Task: estimate the PBE result for wurtzite InSb (space group P63mc) (+1% biaxial strain in the (11-20) plane, other dimensions held) (remark: without LO-TO splitting).
Answer: highest phonon wavenumber at q = 0 (without LO–TO splitting) 162 cm⁻¹
Measurements on unstrained InSb (zinc blende, F-43m) find a highest zone-centre phonon of 180 cm⁻¹ (Raman spectroscopy).

Task: estimate the LAK result for MgGeN2 (space group P3m1) (remark: without LO-TO splitting).
Answer: highest phonon wavenumber at q = 0 (without LO–TO splitting) 834 cm⁻¹

Task: estimate the PBE result for rocksalt ZrC (remark: without LO-TO splitting).
Answer: highest phonon wavenumber at q = 0 (without LO–TO splitting) 422 cm⁻¹
In experiments on it, the zone-centre TO phonon is 13 THz (zone-centre optical mode, TO and LO not distinguished).

Task: estimate the PBEsol result for ScNiSb (space group F-43m) (in the HoNiSb lattice) (remark: without LO-TO splitting).
Answer: highest phonon wavenumber at q = 0 (without LO–TO splitting) 198 cm⁻¹

Task: estimate the Stillinger-Weber (force field) result for Cd2Zn6S7Se (space group Cm) (remark: without LO-TO splitting).
Answer: highest phonon wavenumber at q = 0 (without LO–TO splitting) 455 cm⁻¹

Task: estimate the r2SCAN result for zircon-type LuVO4 (+4.5% [001] uniaxial strain, lateral dimensions fixed) (remark: without LO-TO splitting).
Answer: highest phonon wavenumber at q = 0 (without LO–TO splitting) 889 cm⁻¹
In experiments on unstrained LuVO4 (I41/amd), the highest zone-centre phonon is 900 cm⁻¹ (single crystal, polarized micro-Raman spectroscopy).

Task: estimate the MACE-MPA-0 (machine-learned potential) result for CuAlTe2 (space group P3m1) (external pressure of 6 GPa) (remark: without LO-TO splitting).
Answer: highest phonon wavenumber at q = 0 (without LO–TO splitting) 374 cm⁻¹

Task: estimate the PBE result for WPt3 (space group I4/mmm) ((001) biaxial strain, ε∥ = -2.25%, ε⊥ = 0) (remark: without LO-TO splitting).
Answer: highest phonon wavenumber at q = 0 (without LO–TO splitting) 201 cm⁻¹